Computed values

InGaS3 in R3c, +0.8% isotropic strain within the (0001) plane; HSE06@PBE (remark: doubtful: the step to a band edge, which was taken from another method's bands, may not hold here); calculated direct gap E_g,dir 1.028 eV [measured: unstrained InGaS3 (P61): band gap 2.73 eV (imaging spectroscopic ellipsometry)]